Computed values

ordered Cd0.5Zn0.5Se0.5Te0.5 (space group P3m1, trigonal), -1.5% uniaxial deformation along [1-100]; RPBE; computed smallest direct gap 0.743 eV
ordered Ge0.5Si0.5O2 (space group P-6m2, hexagonal); PBEsol; mean electron mass 0.52 electron masses
rock-salt cadmium selenide; LDA; volume 22 Å³ per atom [measured: CdSe (P63mc): volume 28.05 Å³/atom (diffraction)]
TiNbRu2 (space group Fm-3m, cubic); LDA (remark: without LO-TO splitting); top optical phonon 217 cm⁻¹
PtPdSi2 (space group Pmn2_1, orthorhombic), +0.8% biaxial strain parallel to (100); PBE; density of states within about 0.2 eV of the Fermi level 0.256 states/eV per atom; energy relative to the unstrained cell 1.288 meV/atom; mean in-plane stress, positive in tension 1.422 GPa
SbGaP2 (space group P3m1); PBE; volume 26 Å³ per atom
ScTaO4 (space group P21), +0.5% uniaxial strain along [100]; PET-MAD-S 1.6 (machine-learned potential); volume 11 Å³ per atom
Ge4Se3Te (space group Pm); r2SCAN+rVV10; energy of formation -0.2 eV per atom